First-principles data

| crystal | symmetry | measured | method | cell volume per atom [Å^3/atom] |
|---|---|---|---|---|
| orthorhombic PtAsSe | No. 60 | - | HSE06+D3 | 20.5 |
| monoclinic ZrTaS4 | No. 10 | - | rev-vdW-DF2 | 20.6 |
| orthorhombic MgZn2S3 | No. 36 | - | r2SCAN+rVV10 | 20.4 |
| cubic Cu2HfGa | No. 225 | - | r2SCANh | 14.5 |
| trigonal Bi2Mg4O9 | No. 165 | - | DFT (r2SCAN) | 11.5 |
| orthorhombic MoRu3P2 | No. 31 | - | DFT (r2SCAN) | 13.3 |
| monoclinic VFeAs2 | No. 11 | - | DFT (r2SCAN) | 15.2 |
| 2H-LiNbS2 | No. 194 | volume = 15.49 Å³/atom (diffraction) | DFT (r2SCAN) | 15.8 |